K2FeGe3Se8 (P21); HSE; formation energy -0.69 eV per atom
SmBiW2O9 (Pnma); revTPSS; formation energy -2.27 eV per atom
rhodium sesquisulfide (Pbcn); r2SCAN+D3; formation energy -0.65 eV per atom [lab value: formation enthalpy = -260 kJ/mol (298 K, thermochemical tables)]
LaIr2 (Fd-3m); vdW-DF3-opt2; formation energy -0.74 eV per atom
anti-La2O3-type Mg3Sb2; vdW-DF3-opt2; formation energy -0.40 eV per atom [lab value: formation enthalpy = -0.591 eV/atom]
In2BP3O12 (P63/m); GGA-PBE; formation energy -2.09 eV per atom
orthorhombic YF3 (Pnma); revPBE+D3; formation energy -4.07 eV per atom [lab value: formation enthalpy = -410.7 kcal/mol (orthorhombic, 298 K)]
cubic Laves phase TmPt2; PBE+D3; formation energy -1.09 eV per atom
L21 Ni2TiSn; PBE+D3; formation energy -0.49 eV per atom [lab value: formation enthalpy = -187 kJ/mol (298 K, direct reaction calorimetry)]
Ag3CuS2 (I41/amd); r2SCAN+rVV10; formation energy -0.12 eV per atom
bismuth oxide iodate (Pca21); revPBE+D3; formation energy -0.75 eV per atom
orthorhombic gadolinium orthoaluminate; BLYP; formation energy -3.39 eV per atom [lab value: formation enthalpy = -1785 kJ/mol (perovskite, 298 K)]